According to hybrid DFT (HSE06), WRuAl (space group P3112) has a density of states within about 0.2 eV of the Fermi energy of 0.389 states/eV per atom.
According to DFT (r2SCAN), LaScOTe2 (space group P4/nmm, no. 129) has a Debye temperature from elastic wave velocities of 244.8 K.
According to PBEsol+DMFT, V2AlC MAX phase (+3% [1-100] uniaxial strain) has a maximum dynamically screened moment of a d shell in the paramagnetic state of 0.139 Bohr magnetons, a maximum instantaneous local moment of a d shell of 1.796 Bohr magnetons and a quasiparticle mass renormalisation of 1.218.
At the DFT (r2SCAN) level, ordered Sc0.5Al0.5N (space group P4/nmm, no. 129) (under 3 GPa) shows a lowest zone-centre optic mode frequency (negative when imaginary) of 129.3 cm^-1.
According to hybrid DFT (HSE06), TaNi2Sn intermetallic (space group Fm-3m, no. 225) has a K_0 of 200 GPa.
At the hybrid DFT (HSE06) level, NbAu2 intermetallic (space group P6/mmm, no. 191) (under 12 GPa) shows a volume of 16.2 A^3/atom. When NbAu2 (P6/mmm) at ambient pressure is measured, the volume is 16.89 Å³/atom (diffraction).
According to hybrid DFT (HSE06), pseudowollastonite-type SrSiO3 (biaxially strained by +1.6% in the (100) plane, cell otherwise fixed) has an average distance from each atom to its closest neighbor of 1.792 Å, a minimum first-shell distance around O of 1.596 Å and a longest O–X distance (X = first-shell neighbor) of 1.675 Å.
According to PET-OMat-S (machine-learned potential), WC-type MoP ((11-20)-plane biaxial strain: -3%) has a volume of 14.0 A^3/atom. When unstrained MoP (P-6m2) is measured, the volume is 14.35 Å³/atom (diffraction).
At the HSE12s level, CaLa3 intermetallic (space group P-6m2, no. 187) (remark: doubtful) shows an average electron speed at the Fermi level of 2.149 10⁵ m/s.
At the DFT (PBEsol) level, face-centered cubic Pd shows a ρ(300 K) of 8.0 μΩ-cm. Experimentally, it has a resistivity of 10.8 μΩ cm (bulk value).
According to MACE-MPA-0 (machine-learned potential), TaZnGaSi (space group I-4m2) has a lowest zone-centre optic mode frequency (negative when imaginary) of 87.07 cm^-1.
At the PET-OMat-S (machine-learned potential) level, Cd5SSe4 (space group R3m) shows a K_0 of 46 GPa.
According to BLYP+D3, ordered In0.8Al0.2Sb (space group R3m, no. 160) has a volume of 35.8 A^3/atom.
At the DFT (PBEsol) level, ordered Cd0.75Zn0.25S (space group P-43m, no. 215) (remark: without LO-TO splitting) shows a top zone-centre optical mode of 298 cm^-1.
At the DFT (PBEsol) level, the magnesium hafnium nitride MgHf3N4 (space group Pm-3m, no. 221) shows a volume of 11.1 A^3/atom.
According to hybrid DFT (HSE06), AgRbK2OI2 (space group I4mm, no. 107) has a calculated electronic band gap of 3.07 eV.
According to evGW0@r2SCAN, the potassium lithium zinc selenide KLiZnSe2 (space group I-4m2, no. 119) has a calculated minimum vertical band gap of 3.595 eV.
According to HISS, Au3Ag (space group Pmm2) has a volume of 17.6 A^3/atom.
At the DFT (PBEsol) level, beta-SrCN2 (space group R-3m) (remark: doubtful: two programs disagree under PBEsol) shows a CTE ∥ c at 300 K of -1.457 ppm/K.
According to evGW0@r2SCAN, ZrHfGeS6 (space group P3m1) has a calculated electronic band gap of 1.46 eV.
At the DFT (PBEsol) level, the copper telluride Cu3Te2 (space group R32, no. 155) shows a direction-averaged Drude plasma frequency of 3.540 eV, an in-plane Drude plasma frequency of 3.746 eV, a Drude plasma frequency for light polarized along c of 3.087 eV, a product of resistivity and electron mean free path, averaged over directions of 15.32 10⁻¹⁶ Ω m², a bulk resistivity × MFP, basal plane of 14.01 10⁻¹⁶ Ω m² and an out-of-plane (c-axis) ρλ product of 18.89 10⁻¹⁶ Ω m².
According to r2SCAN+rVV10, Pt3Cd intermetallic (space group P4/mmm, no. 123) (lattice parameters set to Pt3Au values) has a calculated electronic band gap of 0.00 eV.
At the DFT-LDA level, Mg2In2S2Se3 (space group P-3m1) shows a formation energy of -0.95 eV atom⁻¹.
According to DFT (PBEsol), Y3LiAl2 intermetallic (space group P4/mmm, no. 123) has a volume of 23.4 A^3/atom.